Computed values

Crystal  Space group  System  Functional  Remark  Result  experiment
NbPtCu4  F-43m  (110) biaxial strain, ε = +1.6%  DFT (r2SCAN)  -  density of states within about 0.2 eV of the Fermi level 0.578 states/eV per atom; energy relative to the unstrained cell 6.866 meV/atom; mean in-plane stress, positive in tension 5.213 GPa  -
TiAgCu4  F-43m  +4.5% shear strain between [001] and [110]  DFT-PBEsol  -  density of states within about 0.2 eV of the Fermi level 0.682 states/eV per atom; energy relative to the unstrained cell 6.627 meV/atom; shear stress 3.613 GPa  -
Re2SSeTe2  P3m1  -  DFT (LDA)  -  density of states within about 0.2 eV of the Fermi level 0.909 states/eV per atom; largest spin moment on one atom 0.000 μB  -
BaSr3Co2Pd2N2  Fmmm  under biaxial strain of +1% in the (010) plane, other dimensions fixed  DFT (r2SCAN)  -  density of states within about 0.2 eV of the Fermi level 0.408 states/eV per atom; energy relative to the unstrained cell 2.771 meV/atom; mean in-plane stress, positive in tension 2.078 GPa  -
TaSi  Pnma  uniaxially strained by +0.5% along [001]  HSEsol+SOC  -  density of states within about 0.2 eV of the Fermi level 0.400 states/eV per atom; energy relative to the unstrained cell 0.402 meV/atom; uniaxial stress, positive in tension 1.782 GPa  -
fcc Pd  -  (111) biaxial strain, ε = +1.5%  optB86b-vdW  -  density of states within about 0.2 eV of the Fermi level 2.246 states/eV per atom; mean Fermi velocity 2.866 10⁵ m/s; Drude plasma energy (mean over directions) 7.199 eV; Drude plasma energy (in the basal plane) 7.006 eV; Drude plasma energy (along c) 7.571 eV; resistivity times mean free path, ρλ (mean over directions) 4.233 10⁻¹⁶ Ω m²  unstrained Pd (Fm-3m): plasma energy 5.46 eV (Drude fit by eye to infrared optical constants), plasma energy 6.5 eV (crystalline, Drude range up to 0.16 eV, damping 0.16 eV, optical)
SrIn4Bi2  C2/m  -  N12  -  density of states within about 0.2 eV of the Fermi level 0.504 states/eV per atom  -
Ir2PtCuAl2  C2  -  AM05  -  density of states within about 0.2 eV of the Fermi level 0.466 states/eV per atom  -
C54 TiSi2  Fddd  uniaxially strained by -1.2% along [001]  DFT (r2SCAN)  -  density of states within about 0.2 eV of the Fermi level 0.340 states/eV per atom; Drude plasma energy (mean over directions) 5.350 eV; resistivity times mean free path, ρλ (mean over directions) 12.04 10⁻¹⁶ Ω m²; uniaxial stress, positive in tension -4.803 GPa  unstrained TiSi2 (Fddd): plasma energy 4.2 eV (optical)
Ta2NbVN4  P4mm  -  DFT-PBEsol  not the ground state; doubtful  density of states within about 0.2 eV of the Fermi level 0.567 states/eV per atom; shear modulus (Hill average) 128.7 GPa; Young's modulus (Hill average) 342.4 GPa; elastic constant C11 562.1 GPa; elastic constant C12 307.1 GPa; elastic constant C13 184.8 GPa  -
AuB  I4/mmm  with the lattice vectors of PtB  BLYP  -  density of states within about 0.2 eV of the Fermi level 0.456 states/eV per atom; mean Fermi velocity 6.616 10⁵ m/s  -
La2PtSe  R-3m  -  DFT (LDA)  -  density of states within about 0.2 eV of the Fermi level 0.615 states/eV per atom; mean Fermi velocity 2.968 10⁵ m/s  -
AlB2  P6/mmm  -  WC+SOC  -  density of states within about 0.2 eV of the Fermi level 0.124 states/eV per atom  -
ZrAu4Ag  C2/m  -  hybrid DFT (HSE06)  doubtful: the cells may differ in a second way, such as a distortion that only some of them made, so their differences needn't come from the stated change  density of states within about 0.2 eV of the Fermi level 0.383 states/eV per atom  -
Na2Cu2TiTe4  C2/m  -  hybrid DFT (HSE06)  -  density of states within about 0.2 eV of the Fermi level 0.103 states/eV per atom  -
VMoNbS6  Cm  (001) biaxial strain, ε = +1%  rVV10  -  density of states within about 0.2 eV of the Fermi level 0.489 states/eV per atom; energy relative to the unstrained cell 2.772 meV/atom; mean in-plane stress, positive in tension 2.130 GPa  -
ordered Hf0.5Ti0.5Au  P4mm  -  DFT (LDA)  -  density of states within about 0.2 eV of the Fermi level 0.509 states/eV per atom; mean Fermi velocity 4.453 10⁵ m/s  -
MnAu2Ga  Fm-3m  +2.4% [110] uniaxial strain, lateral dimensions fixed  BLYP  -  density of states within about 0.2 eV of the Fermi level 0.440 states/eV per atom; mean Fermi velocity 7.514 10⁵ m/s; spin polarisation near the Fermi level -19.74 %; largest spin moment on one atom 4.026 μB  -
FeCoNi  I4mm  -  DFT (r2SCAN)  -  density of states within about 0.2 eV of the Fermi level 0.723 states/eV per atom; mean Fermi velocity 3.484 10⁵ m/s; spin polarisation near the Fermi level -59.77 %; elastic constant C11 398.4 GPa; elastic constant C12 78.41 GPa; elastic constant C13 147.7 GPa  -
V5Pd  Cmmm  at 1.5 GPa  MS-PBEl  doubtful: the cell may not be fully relaxed  density of states within about 0.2 eV of the Fermi level 0.913 states/eV per atom  -
Ta2CrIr  P4/mmm  (001) biaxial strain, ε = -3.6%  AM05  -  density of states within about 0.2 eV of the Fermi level 0.642 states/eV per atom; mean Fermi velocity 3.540 10⁵ m/s  -
In2Ga3P2Sb3  R3m  on the lattice of In2Ga3P2As3  DFT (r2SCAN)  -  density of states within about 0.2 eV of the Fermi level 0.052 states/eV per atom  -
MnCo2Sn4  R-3m  -  DFT (r2SCAN)  -  density of states within about 0.2 eV of the Fermi level 0.365 states/eV per atom  -
bcc Ta  -  (111) biaxial strain, ε = -1.5%  DFT (LDA)  -  density of states within about 0.2 eV of the Fermi level 1.385 states/eV per atom; mean Fermi velocity 5.874 10⁵ m/s; Drude plasma energy (mean over directions) 9.089 eV; Drude plasma energy (in the basal plane) 9.082 eV; Drude plasma energy (along c) 9.102 eV; resistivity times mean free path, ρλ (mean over directions) 4.094 10⁻¹⁶ Ω m²  unstrained Ta (Im-3m): plasma energy 7.2 eV (295 K, Drude fit), plasma energy 6.2 eV
NbTi3Sb2P2  P3m1  uniaxially strained by -1.5% along [0001]  DFT (r2SCAN)  -  density of states within about 0.2 eV of the Fermi level 0.396 states/eV per atom; energy relative to the unstrained cell 1.723 meV/atom; uniaxial stress, positive in tension -2.054 GPa  -
Zr4N  Pm-3m  -  LDA (VWN)  -  density of states within about 0.2 eV of the Fermi level 0.832 states/eV per atom  -
Ti2GaC  R-3m  -  DFT-PBEsol  -  density of states within about 0.2 eV of the Fermi level 0.345 states/eV per atom; mean Fermi velocity 4.283 10⁵ m/s; shear modulus (Hill average) 100.4 GPa; Young's modulus (Hill average) 245.7 GPa; elastic constant C11 321.7 GPa; elastic constant C12 72.16 GPa  -
PtPdCu2  Fm-3m  -  WC  -  density of states within about 0.2 eV of the Fermi level 1.244 states/eV per atom; mean Fermi velocity 2.344 10⁵ m/s  -
Ba3PtAu2Sb3  R32  -  DFT-PBEsol  -  density of states within about 0.2 eV of the Fermi level 0.235 states/eV per atom; shear modulus (Hill average) 25.46 GPa; Young's modulus (Hill average) 66.32 GPa; elastic constant C11 116.1 GPa; elastic constant C12 67.41 GPa; elastic constant C13 25.04 GPa  -
CaAu2P4  I4/mmm  -  DFT-PBEsol  -  density of states within about 0.2 eV of the Fermi level 0.344 states/eV per atom; elastic constant C11 107.7 GPa; elastic constant C12 67.39 GPa; elastic constant C13 76.12 GPa; elastic constant C33 143.5 GPa; elastic constant C44 -2.58 GPa  -
AlBAsSb  Pmm2  (001) biaxial strain, ε = +1%  SCAN  -  density of states within about 0.2 eV of the Fermi level 0.034 states/eV per atom; energy relative to the unstrained cell 1.906 meV/atom; mean in-plane stress, positive in tension 1.468 GPa  -
Ta5V  Cmmm  -  HISS  -  density of states within about 0.2 eV of the Fermi level 0.900 states/eV per atom  -